DFT results

Crystal	Symmetry	System	lab value	Functional	Result
Bi2Ge2S5	P-3m1	-	-	r2SCAN+rVV10	area-normalized exfoliation energy 17.9 meV Å⁻²; exfoliation energy excluding the vdW contribution 2.7 meV Å⁻²
LiMg2Ni3Al2	P4/mmm	(001) surface, no spin	-	r2SCAN meta-GGA	surface energy γ 0.7 J m-2
CaBi2O5	Pbca	-	-	HSE06 hybrid DFT	computed Eg (direct) 1.68 eV
Sc2B2Cl	P6_3/mmc	-	-	r2SCAN meta-GGA	shear modulus 104 GPa; Young's modulus 241 GPa
MgCrMoO4	C2	-	-	r2SCAN meta-GGA	crystallographic density Dx 5.15 g/cm^3; cohesion energy 5.53 eV atom⁻¹
NaHfTa6Bi	P4/nmm	-	-	r2SCAN meta-GGA	computed band gap 0.0 eV
Mg7Zn3Ni5O15	P1	-	-	HSE06 hybrid DFT	formation energy from the elements -2.1 eV atom⁻¹
CaLu2Rh2GeSi2	Cmcm	interstitial H	-	r2SCAN meta-GGA	Eb of one added H atom 0.32 eV; change in cell volume induced by one extra hydrogen atom 0.3 Å3; change in total magnetic moment of the cell on adding one H atom 0.00 μB
(20-25)-oriented Zr2WRe3 surface	R-3m	-	-	r2SCAN meta-GGA	surface energy γ 3.0 J m-2
Y2SiTe4	R-3m	-	-	r2SCAN+D4	volume per atom 32 Å3/atom
ScNbFeAl3	P6_3mc	-	-	r2SCAN meta-GGA	computed band gap 0.0 eV
BaPtO3	C2/m	-	-	r2SCAN meta-GGA	B0 84 GPa
lithium gallium oxide	I4_1/amd	-	LiGaO2 (Pna21): optical gap = 5.6 eV (at an unstated temperature, on a sample made by ion exchange)	r2SCAN meta-GGA	computed band gap 4.2 eV
Cd3SnTe5	P1	-	-	r2SCAN+rVV10	magnetization M 0.0 μ_B/atom
Mg10Ni5Sc4O21	C2/m	-	-	r2SCAN+U	formation energy from the elements -2.8 eV atom⁻¹
LaY5W4Sb2O24	P2	-	-	HSE06 hybrid DFT	computed band gap 2.8 eV